Computed values

When hexagonal CaBaSe₂ in P6₃/mmc (lattice fixed to that of BaCaS₂) is calculated with r2SCAN, the computed direct band gap is 2.700 eV.

When orthorhombic AlGaNP in Pmc2₁ (at a pressure of 6 GPa) is calculated with HSE06, the computed direct band gap is 1.308 eV.

When chalcopyrite ZnGeAs2 in I-42d (+2.4% biaxial strain in the (110) plane) is calculated with GW (G₀W₀@HSE06), the computed direct band gap is 0.945 eV. Experiment gives unstrained ZnGeAs2 (chalcopyrite, I-42d) a band gap of 1.15 eV (at Γ).

When monoclinic K₂MgCaI₆ in Pm is calculated with HSE06, the computed direct band gap is 3.837 eV.

We ran rVV10 on hexagonal ZrSSe in P6₃mc and found that its computed direct band gap is 1.184 eV.

When chalcostibite CuSbS2 in Pnma (-1% uniaxial strain along [001]) is calculated with TASK, the computed direct band gap is 1.315 eV. Experimentally, unstrained CuSbS2 (orthorhombic chalcostibite, Pnma) has a smallest direct gap of 1.41 eV (powder, UV-VIS-NIR diffuse reflectance).

We ran HSE06 on monoclinic ditin trioxide in P2₁/c (lattice fixed to that of Pb₂O₃) and found that its computed direct band gap is 2.306 eV.

When trigonal LaLiTe₂ in P3̄m1 is calculated with PBEsol, the computed direct band gap is 1.309 eV.

We ran HSE06 on rhombohedral Al₂GaB₂As₅ in R3m and found that its computed direct band gap is 1.059 eV and its mh* (harmonic average over directions) is 0.213 m_e.

We ran HSE06+D3(BJ) on orthorhombic BiZnI in Cmcm and found that its computed direct band gap is 0.533 eV and its mh* (harmonic average over directions) is 0.155 m_e.

When orthorhombic P₂Te₅ in Fdd2 is calculated with HISS, the computed direct band gap is 1.547 eV.

We ran DD-r2SCANH on rhombohedral lanthanum scandium oxide in R3c and found that its computed direct band gap is 6.709 eV. Experimentally, LaScO3 (Pnma) has a band gap of 6.0 eV (onset of optical conductivity).

We ran HSE06+D3(BJ) on orthorhombic Y₄Se₃SCl₄ in Fmm2 and found that its computed direct band gap is 3.337 eV.

We ran PBE0-1/3 on InGaS3 in Cmc21 (-3% uniaxial strain along [100]) and found that its computed direct band gap is 4.253 eV. Measurements on unstrained InGaS3 (P61) find a band gap of 2.73 eV (imaging spectroscopic ellipsometry).

When rhombohedral Zn₃Mg₂S₅ in R3m is calculated with r2SCAN, the computed direct band gap is 2.942 eV.

We ran PBEsol on orthorhombic LuGeNO₂ in Imma (lattice fixed to that of LaGeNO₂) and found that its computed direct band gap is 0.825 eV.

We ran LDA on YAlN2 in P3m1 and found that its computed direct band gap is 2.432 eV.

We ran LDA on Li2SnMg2Te4 in C2/m and found that its computed direct band gap is 1.118 eV.

When wurtzite MgTe in P63mc (+3% biaxial strain in the (0001) plane) is calculated with B1WC, the computed direct band gap is 2.993 eV, the energy relative to the unstrained structure is 11.33 meV/atom and the average in-plane stress (tensile positive) is 1.725 GPa. Experiment gives unstrained MgTe (β, wurtzite, P63mc) a band gap of 3.49 eV (direct).

When trigonal GaBaCsCl₆ in P312 is calculated with MS-B86bl, the computed direct band gap is 4.019 eV.

When monoclinic ZrSrSi₂O₇ in C2 is calculated with optB88-vdW, the computed direct band gap is 4.711 eV.

We ran HSE06 on monoclinic Zn₃MgSe₂STe in Cm and found that its computed direct band gap is 2.206 eV.

We ran TM on rhombohedral In₂YRbF₆ in R3 and found that its computed direct band gap is 3.179 eV.

We ran OFR2 on triclinic trizinc divanadate in P1̄ (at a pressure of 5 GPa) and found that its computed direct band gap is 2.537 eV. As measured, Zn3V2O8 (Cmce) at ambient pressure has a band gap of 2.96 eV (powder, UV-vis absorption edge with integrating sphere).

We ran r2SCANh on AlTe in R-3m (+1.5% biaxial strain in the (0001) plane) and found that its computed direct band gap is 2.072 eV.

When cubic CABB ((001) biaxial strain, ε∥ = +1.5%, ε⊥ = 0) is calculated with HLE17, the computed direct band gap is 3.120 eV. Measurements on Cs2AgBiBr6 (Fm-3m) find a smallest direct gap of 2.5 eV (film, optical absorption).

We ran MS2 on orthorhombic NaK₂I₂Br in Immm and found that its computed direct band gap is 4.608 eV.

When cubic NbAlPb₂O₆ in Fm3̄m is calculated with HISS, the computed direct band gap is 4.297 eV.

When In3GaAl2As6 in Pmm2 is calculated with r2SCAN, the computed direct band gap is 0.870 eV.

We ran HSE06 on monoclinic NbLaCa₂O₆ in C2/m and found that its computed direct band gap is 4.678 eV.

When rhombohedral indium(II) telluride in R3m is calculated with LDA, the computed direct band gap is 0.146 eV. In the lab, InTe (I4/mcm) shows a band gap of 0.22 eV (polycrystal, optical absorption).

We ran mTASK on tetragonal Na₂RbSbO₄ in I4̄2m and found that its computed direct band gap is 5.221 eV.